1. spinel CdAl2Se4: HSE06 calculated bandgap energy 2.23 eV; vs experiment: CdAl2Se4 (I-4): band gap 3.07 eV (single crystal, 85 K, transmittance and reflectance)
2. ordered In0.5Al0.5Te in R-3m, #166, +2.4% strain along the [11-20] axis, no transverse cell relaxation: PBEsol calculated bandgap energy 0.00 eV
3. YInGa4N6 in Cm: PBE0@PBE calculated bandgap energy 3.09 eV
4. beta1-K2ThF6: HSE06 calculated bandgap energy 8.99 eV
5. BiBr in C2/m, #12: r²SCAN0 calculated bandgap energy 1.92 eV
6. Si6GeC5 in P31m, #157: r2SCAN calculated bandgap energy 1.86 eV
7. Ga3AlO6 in Cm, +1.2% uniaxial strain along [100]: HSE06@PBE calculated bandgap energy 4.45 eV; vs experiment: Al0.5Ga1.5O3 (alloy, monoclinic beta, C2/m): band gap 5.15 eV (film, XPS energy loss onset)
8. SnSi5C6 in Cm, #8: HSE06@PBE calculated bandgap energy 1.78 eV
9. TiGeO4 in Cmmm, #65, in the unit cell of SnGeO4: WC calculated bandgap energy 0.76 eV
10. CsCl-type LuAu, -1% (111) biaxial strain: r2SCAN calculated bandgap energy 0.00 eV; vs experiment: unstrained LuAu (CsCl type, Pm-3m): band gap 0 eV (a metal, no gap)
11. ScFeGe in P-62m, +1% biaxial strain in the (10-10) plane: PBEsol calculated bandgap energy 0.00 eV
12. TiO2 in I4/m, #87: PBEsol calculated bandgap energy 1.55 eV; vs experiment: TiO2 (phase not stated): band gap 3.0 eV (bulk)
13. Al2GaP2As in P3m1, #156, +1.5% (10-10) biaxial strain: PBE0@PBE calculated bandgap energy 2.39 eV
14. GeWS3Se in P3m1: rev-vdW-DF2 calculated bandgap energy 0.00 eV
15. ZrTiO4 in C2/m, +1.5% biaxial strain in the (010) plane, other dimensions held: LDA calculated bandgap energy 3.20 eV; vs experiment: unstrained ZrTiO4 (alloy, Pbcn): band gap 3.65 eV (diffuse reflectance at room temperature)
16. LuYAl2O6 in P4/mmm, #123: HSE06@PBE calculated bandgap energy 4.76 eV